PdCoO2 delafossite by HSE12s → V/N 10.0 Å3/atom
In6N2AsPSb2 in Cm by r²SCAN → V/N 25.3 Å3/atom
Mg7 Sn4 Zn1 in P-43m, #215 by HSE → V/N 25.4 Å3/atom
Mo1 V3 in Fm-3m, #225 by LAK → V/N 14.4 Å3/atom
B2 Ni1 Rh2 Sc1 in Cccm, #66 by PET-OMat-S (machine-learned potential) → V/N 12.1 Å3/atom
As1 Ga1 In3 N2 Sb1 in Cm, #8 by GGA-PBEsol → V/N 20.8 Å3/atom
Al2 Ba1 Ca1 In2 Te8 in P422, #89, ε_biax = -2% in the (001) plane by GGA-PBEsol → V/N 32.8 Å3/atom
C4 Si3 Ti1 in P3m1, #156, +2.4% uniaxial deformation along [1-100] by GAM → V/N 11.1 Å3/atom
Rh1 Y1 Zn1 in Cmcm, #63 by r2SCAN+SOC → V/N 18.8 Å3/atom
F6 Ge1 Li1 Tl1 in P312, #149 by GGA-PBEsol → V/N 15.5 Å3/atom
CaSeO4 in I-4 by r²SCAN → V/N 25.7 Å3/atom
Ag1 Ga2 Ge1 in P4/mmm, #123 by PET-OMAD-S (machine-learned potential) → V/N 17.6 Å3/atom
Bi4 P2 S3 in P-3m1, #164 by HSE06+D3 → V/N 25.4 Å3/atom
Au1 Mg2 Sr1 in Cmcm, #63 by r²SCAN → V/N 26.2 Å3/atom
Sr3Ag2Mg2P4 in P-3m1 by PET-OMAD-S (machine-learned potential) → V/N 22.7 Å3/atom
Ba1 Ru1 Sb1 in P4/nmm, #129 by AM05 → V/N 27.2 Å3/atom
AuCu5 in P-62m by EAM (force field) → V/N 12.8 Å3/atom
Cd1 O1 Rb2 Se2 Zn1 in Cm, #8 by r²SCAN → V/N 25.7 Å3/atom
Mo4 N3 in I4/mmm, #139 by AM05 → V/N 10.7 Å3/atom
Cs3 H1 O4 Te1 in P-43m, #215 by B1WC → V/N 26.3 Å3/atom
D022 VNi3 by r2SCAN+rVV10 → V/N 10.8 Å3/atom [measured: volume 11.14 Å³/atom (diffraction)]
orthorhombic LaInO3 in Pnma, -2.25% uniaxial strain along [100] by GGA-PBEsol → V/N 13.8 Å3/atom [measured: unstrained LaInO3 (Pnma): volume 13.97 Å³/atom (295 K, diffraction)]
Cd1 Sn1 in Pm-3m, #221 by HSE03 → V/N 25.5 Å3/atom
B1 CdO by rev-vdW-DF2 → V/N 13.3 Å3/atom [measured: volume 12.94 Å³/atom (diffraction)]